Simulation summary

ScTa40Sb8Se8 (space group C2, monoclinic)
functional: r2SCAN meta-GGA
cell volume per atom: 21 A^3/atom

HfCoP (space group Pnma)
functional: r2SCAN+rVV10
cell volume per atom: 13 A^3/atom

LaRhAsO (space group P4/nmm, tetragonal)
functional: r2SCAN meta-GGA
cell volume per atom: 18 A^3/atom

InOF (space group P2_1/c, monoclinic)
functional: r2SCAN+rVV10
cell volume per atom: 13 A^3/atom
measured: InOF (Fddd): volume = 12.48 Å³/atom (diffraction)

Rb3Y18Sn4Se17 (space group C2/m)
functional: DFT (PBEsol)
cell volume per atom: 26 A^3/atom

Hf2ZrPbB5 (space group P-6m2, hexagonal)
functional: r2SCAN meta-GGA
cell volume per atom: 13 A^3/atom

LuHf2TiRu2Ir2 (space group R-3m, rhombohedral)
functional: r2SCAN meta-GGA
cell volume per atom: 17 A^3/atom

Si15C16P (space group Pm, monoclinic)
functional: r2SCANh
cell volume per atom: 10 A^3/atom